formula; symmetry; system; functional; V/N [Å^3/atom]; experimental value
HfTa3C2As2; P3m1; -; r2SCAN; 14.5; -
V7W; I4/mmm; -; PBEsol; 13.3; -
double perovskite Ba2ScNbO6; Fm-3m; -; r2SCAN; 14.0; -
Mg2CdZn3Te6; P3m1; -; PBEsol; 30.7; -
PbSnSSe; R-3m; -1% isotropic strain within the (0001) plane; r2SCAN; 26.7; -
ScCu4Ga; Cmmm; -; PBEsol; 13.9; -
Si2SnGe; Cc; -; HSEsol; 23.4; -
CsIn4Br5; I4/m; -; vdW-DF3-opt2; 37.8; -
Li2BaCaAs2; P-3m1; -; HSE06; 23.6; -
trigonal Li2ZrF6; -; -; PET-MAD-S 1.6 (machine-learned potential); 11.0; volume 11.12 Å³/atom (diffraction)
InGaAl2N4; R3m; -; LDA; 11.6; -
Au2CdSnS3Te; Cm; -; BEEF-vdW; 28.4; -
PbZn3Se2Te2; Amm2; -; LDA; 26.5; -
YIn2AlN4; Pm; -; r2SCAN; 14.7; -
Pd5Sn; C2; -; HSE06; 15.6; -
Ga5P2As2Sb; R3m; under 1.5 GPa; PET-OMat-S+D3(BJ) (machine-learned potential); 22.4; -